First-principles data

We ran PET-OMat-S (machine-learned potential) on hcp Zn (remark: doubtful: it relaxed to a cell whose proportions differ from the given one's by over 8%; without LO-TO splitting) and found that its ω_max(Γ) is 169 cm-1. In the lab, it shows a highest zone-centre phonon of 4.57 THz (hcp, 80 K, Γ3+ mode). When cubic ZnSe is calculated with DFT (PBEsol), the bulk modulus B_0 is 65 GPa. Experiment gives ZnSe (F-43m) a bulk modulus of 62 GPa (zincblende, ultrasonic). When rhombohedral Al4C3 (space group R-3m) is calculated with DFT (PBE), the V/N is 11.7 A^3/atom. Experiment gives it a volume of 11.42 Å³/atom (diffraction). When InB2N3 (space group P3m1) is calculated with DFT (PBEsol), the reciprocal of the direction-averaged inverse hole effective mass is 0.511 m0, the G_H is 108.1 GPa, the Hill-averaged Young's modulus is 280.4 GPa, the c11 is 327.4 GPa and the c12 is 168.2 GPa. When trigonal TaMoCO (space group P3m1) (on the lattice of TaMoCN) is calculated with DFT (PBEsol), the mean NN distance is 2.161 angstrom and the ⟨d⟩ from the O site to its 6 NNs is 2.258 angstrom. When Mg4RhAu3 (space group Im-3m) is calculated with PET-OMAD-S (machine-learned potential), the alloy formation enthalpy from the Pm-3m parent compounds MgRh and MgAu is 0.557 meV atom⁻¹. We ran PBE+U on Zn2STe (space group P-4m2) and found that its calculated bandgap is 1.08 eV. Experiment gives ZnS0.5Te0.5 (alloy) a band gap of 2.36 eV. When B19 MoPt (+0.75% biaxial strain in the (010) plane) is calculated with MEAM (force field), the V/N is 15.0 A^3/atom.